Computed values

gallium telluride (GaTe), 2D sheet by DFT (LDA) -> theoretical band gap 1.38 eV
trigonal gold gallium telluride (AuGaTe2) (P3m1), (0001)-plane biaxial strain: +2% by DFT (LDA) -> theoretical band gap 0.00 eV
forsterite (Mg2SiO4), +1.6% [100] uniaxial strain, lateral dimensions fixed by DFT-r2SCAN -> theoretical smallest direct gap 5.595 eV; vs measured: unstrained Mg2SiO4 (forsterite, Pnma): band gap = 8.8 eV
tetragonal ZrGeO4 (P-4m2) by MACE-MPA-0+D3(BJ) (machine-learned potential) -> volume 10.8 Å³/atom; vs measured: ZrGeO4 (I41/a): volume = 10.41 Å³/atom (diffraction)